DFT results

optB88-vdW run on BaAl4 (I4/mmm) finished: lowest optical phonon frequency at Γ (imaginary shown as negative) = 65.68 cm⁻¹
HSE06@PBE run on Cd₂SeTe (P3m1), +2.25% biaxial strain parallel to (0001), zero out-of-plane strain finished: calculated band gap = 0.81 eV
PW91 run on ScZrVMn (Pmmm), [100], [010] shear strain component = +6.75% (remark: not the ground state) finished: near-Fermi-level density of states (DOS, window half-width ≈ 0.2 eV) = 1.292 states/eV per atom, average electron speed at the Fermi level = 2.471 10⁵ m/s, near-E_F spin polarization = -32.74 %, largest atomic spin magnetic moment = 1.844 μ_B
GGA-PBE run on Co2Si5P7 (P21) finished: E_form = -0.28 eV atom⁻¹
GGA-PBEsol run on NaSb₂ (Fd3̄m) (remark: doubtful) finished: near-Fermi-level density of states (DOS, window half-width ≈ 0.2 eV) = 0.337 states/eV per atom
r²SCAN run on Cu (Fm-3m) finished: volume = 11.5 Å3/atom [measured: volume 11.60 Å³/atom (diffraction)]
GGA-PBEsol run on Ba₂ZrHfO₆ (P4/mmm), using the Ba₂ZrTiO₆ cell parameters finished: average nearest-neighbor distance = 2.210 Å, mean distance between the hafnium site and the 6 closest atoms = 2.043 Å
GGA-PBEsol run on In₂GaAlO₆ (R3), -2.25% axial strain along [11̄00] at fixed cross-section finished: strain energy per atom = 6.476 meV/atom, uniaxial stress (+ tensile, − compressive) = -8.337 GPa
r²SCAN run on LaPd₂ (P6/mmm), (0001)-plane biaxial strain: +1% finished: near-Fermi-level density of states (DOS, window half-width ≈ 0.2 eV) = 0.515 states/eV per atom, average electron speed at the Fermi level = 4.730 10⁵ m/s
SevenNet-0+D3(BJ) (machine-learned potential) run on GeSiC2 (P-4m2), -0.75% biaxial strain in the (001) plane finished: volume = 11.0 Å3/atom
GGA-PBEsol run on Hf₇V (P6̄m2), (0001)-plane biaxial strain: +2% (remark: doubtful) finished: strain energy per atom = 9.059 meV/atom, avg. in-plane stress (+ = tension) = 3.291 GPa
r2SCAN+rVV10 run on HfPtSe4 (P2/m) finished: calculated band gap = 0.21 eV
LDA run on γ-lithium orthophosphate finished: volume = 9.5 Å3/atom [measured: volume 9.93 Å³/atom (diffraction)]
PET-OMAD-S (machine-learned potential) run on WMoS₆ (P4/mmm) finished: lowest optical phonon frequency at Γ (imaginary shown as negative) = -96.94 cm⁻¹
PET-OMat-S (machine-learned potential) run on CoPt2Fe (R-3m) (remark: without LO-TO splitting) finished: top zone-centre optical mode = 244 cm⁻¹
Vashishta (force field) run on β-cristobalite silicon(IV) oxide (I4̄2d), (001)-plane biaxial strain: +1.5% finished: strain energy per atom = 0.809 meV/atom, avg. in-plane stress (+ = tension) = 0.590 GPa
GGA-PBEsol run on BaSr₂Hf₃O₉ (P4/mmm) (remark: without LO-TO splitting) finished: top zone-centre optical mode = 803 cm⁻¹
LDA run on LiInSe₂ (lithium selenoindate) (I4/mcm) finished: direction-averaged hole mass m_h (harmonic mean) = 0.530 m0
HSE06@PBE run on CdSnO₂ (P4mm) finished: calculated band gap = 1.12 eV
GGA-PBEsol run on O3-NaCrO2 (R-3m), on the lattice of NaMoO2 finished: average nearest-neighbor distance = 2.101 Å, mean distance between the chromium site and the 6 closest atoms = 1.986 Å
HSE06@PBE run on Sb₂Se₂Te, two-dimensional structure, isotropic in-plane strain of +1.5% finished: conduction band minimum below the vacuum level = 4.70 eV
LDA run on ReIrCu₂As₆ (R3̄), 4 GPa finished: near-Fermi-level density of states (DOS, window half-width ≈ 0.2 eV) = 0.610 states/eV per atom
GGA-PBEsol run on CuMg₄As₃ (P6̄m2) finished: lattice parameter a = 4.383 Å, cell parameter along the c axis = 10.12 Å, ρ = 3.804 g/cc, average nearest-neighbor distance = 2.643 Å, minimum distance from As to its nearest neighbors = 2.530 Å, maximum first-shell bond length around arsenic = 2.662 Å
LDA run on Nb₂CSb (P6₃/mmc), using the Nb₂CAs cell parameters finished: near-Fermi-level density of states (DOS, window half-width ≈ 0.2 eV) = 0.375 states/eV per atom
SCAN run on PtCdPb (F4̄3m) finished: near-Fermi-level density of states (DOS, window half-width ≈ 0.4 eV) = 0.404 states/eV per atom
PBE+D3(BJ) run on TlGaSSe (P3m1), +2.25% biaxial strain in the (0001) plane, other dimensions held finished: strain energy per atom = 6.842 meV/atom, avg. in-plane stress (+ = tension) = 1.883 GPa
HSEsol run on CaTiO₃ (calcium titanium trioxide) (R3̄) finished: calculated minimum vertical band gap = 5.395 eV [measured: CaTiO3 (orthorhombic perovskite, Pnma): smallest direct gap 3.5 eV (Gamma-Gamma, approximate)]
revPBE run on PbCdTe₂ (R3m) finished: E_form = -0.38 eV atom⁻¹
PBE+U run on RbCrPbO₄ (Pnma) finished: lattice parameter a = 7.997 Å, unit cell dimension b = 5.843 Å, cell parameter along the c axis = 10.71 Å
GGA-PBE run on SnPb (Fm-3m) finished: near-Fermi-level density of states (DOS, window half-width ≈ 0.2 eV) = 0.618 states/eV per atom
GGA-PBE run on MnCo₃ (P6̄m2) finished: ρ = 8.990 g/cc, average nearest-neighbor distance = 2.457 Å, lattice parameter a = 2.480 Å, cell parameter along the c axis = 8.036 Å, mean distance between the manganese site and the 12 closest atoms = 2.465 Å
CHGNet 0.3.0 (machine-learned potential) run on cubic diamond (carbon), (001)-plane biaxial strain: +2% finished: volume = 5.8 Å3/atom [measured: unstrained C (Fd-3m): volume 5.67 Å³/atom (293 K, diffraction)]